Simulation summary

monoclinic CdMnTi2O6 [Pc] by r²SCAN (remark: not the ground state) => highest spin moment of any atom 4.081 μ_B
orthorhombic NiCuO4 [Imma] by GGA-PBEsol => highest spin moment of any atom 0.243 μ_B
rhombohedral PbFe2TiO6 [R3] by GGA-PBE => highest spin moment of any atom 3.895 μ_B
orthorhombic MgFeF4 [Cmmm] by GGA-PBE => highest spin moment of any atom 3.685 μ_B
clinopyroxene CaFeSi2O6 by PBE+U => highest spin moment of any atom 3.624 μ_B
trigonal ordered Al0.5Ga0.5N [P3m1], point defect H_i×, supercell of 36 atoms by LDA => highest spin moment of any atom 0.229 μ_B
triclinic Al3InGa2N6 [P1], point defect V_N× (site 4 of 6), supercell of 36 atoms by r²SCAN => highest spin moment of any atom 0.081 μ_B
L12 Pd3Fe [Pm-3m], (111) surface, 4.4 Å film by GGA-PBE => highest spin moment of any atom 3.407 μ_B
tetragonal Ge2CO2 [I-4m2], point defect N_O, biaxially strained by -0.5% in the ordered crystal's own (001) plane, 1 out of 10 by PBE+D3(BJ) (remark: doubtful) => highest spin moment of any atom 0.295 μ_B
cubic antiperovskite Ba3NBi, point defect C_N, 25% C doping by GGA-PBE (remark: doubtful) => highest spin moment of any atom 0.633 μ_B
monoclinic ordered Ge0.5Si0.5O2 [P2_1], point defect V_Si×, supercell of 24 atoms by GGA-PBEsol (remark: doubtful) => highest spin moment of any atom 0.798 μ_B
orthorhombic MnNiTiO4 [Imma] by LAK (remark: not the ground state) => highest spin moment of any atom 4.423 μ_B
rhombohedral LaNd3Zr4O14 [R-3m] by GGA-PBEsol => highest spin moment of any atom 2.832 μ_B, ΔE_mix vs. Fd-3m Nd2Zr2O7 and Fd-3m La2Zr2O7 1.116 meV per atom
ferroelectric NaNO2, point defect V_O×, supercell of 32 atoms by r²SCAN (remark: doubtful) => highest spin moment of any atom 0.917 μ_B
tetragonal Ba3ZrHf2O9 [P4/mmm], vanadium dopant on a hafnium site, sublattice concentration 1/4 by RPBE => highest spin moment of any atom 0.901 μ_B
TiBr3, point defect Pb_Ti in a sheet, sublattice concentration 1/8 by GGA-PBEsol => highest spin moment of any atom 0.753 μ_B
Mg3MnO4 [C2/m] by LDA => highest spin moment of any atom 4.704 μ_B
tetragonal AlGa2P3 [I-4m2], point defect V_P× (next to 2 Al and 2 Ga), supercell of 30 atoms by r²SCAN => highest spin moment of any atom 0.108 μ_B
pyrochlore In2Mn2O7 by GGA-PBE => highest spin moment of any atom 2.718 μ_B
ZnAl2O4 spinel [Fd-3m], point defect H_i×, supercell of 28 atoms by GGA-PBEsol (remark: doubtful) => highest spin moment of any atom 0.403 μ_B
monoclinic PdCrO2 [C2/m] by HSE06 => highest spin moment of any atom 2.344 μ_B; vs experimental value: PdCrO2 (R-3m): ordered moment = 2.2 μB (for Cr, at 2 K, by neutron diffraction, on a single crystal)
TiV3O8 [Cmmm] by HSE06 => highest spin moment of any atom 0.837 μ_B
EuZn2PAs [P3m1], (11-20) surface, 4.1 Å film by GGA-PBEsol => highest spin moment of any atom 6.619 μ_B
CrBr3, sheet by GGA-PBE => highest spin moment of any atom 2.737 μ_B
HfZrGe2O8 [I-4], neutral Ge vacancy (site 1 of 2), 24-atom cell by GGA-PBE (remark: doubtful) => highest spin moment of any atom 0.427 μ_B
orthorhombic Mn2FeO6 [Cmce] by PBE+D3(BJ) (remark: not the ground state) => highest spin moment of any atom 2.783 μ_B
ordered Sn0.5Ge0.5CrTe3, atomically thin sheet by HSE06 => highest spin moment of any atom 3.247 μ_B
monoclinic SrMn2O4 [C2/c] by PBE+U => highest spin moment of any atom 3.787 μ_B
monoclinic Co2NiCl5Br [Cm] by rev-vdW-DF2 => highest spin moment of any atom 2.464 μ_B, ΔE_mix vs. Cm Ni3Cl5Br and Cm Co3Cl5Br 1.796 meV per atom
cubic Rb2KCrF6 by HSE06 => highest spin moment of any atom 2.856 μ_B
TiAlGa2O6 [R3] by GGA-PBEsol => highest spin moment of any atom 0.630 μ_B, ΔE_mix vs. R3 AlGa3O6 and R3 Ti3AlO6 61.49 meV per atom
t-HfO2, point defect Ta_Hf, sublattice concentration 1/8 by GGA-PBEsol (remark: doubtful) => highest spin moment of any atom 0.667 μ_B